Compound & Symmetry & Case & Theory & net magnetization [μB/atom] & experiment \\
\hline
Fe$_5$Co$_4$Ni & P4/mmm, tetragonal & - & LDA & 2.1 & Fe5Co4Ni (alloy, Im-3m): saturation moment per atom 2.126 μB (300 K, VSM saturation at room temperature) \\
AgNiCrO$_4$ & P2$_1$/m, monoclinic & - & PBE+U & 0.0 & - \\
VSSe & P3m1 & +1.6% biaxial strain in the (0001) plane & r2SCAN+rVV10 & 0.3 & - \\
FeSnSr$_{2}$O$_{6}$ & Fm$\bar{3}$m & - & AM05 & 0.4 & - \\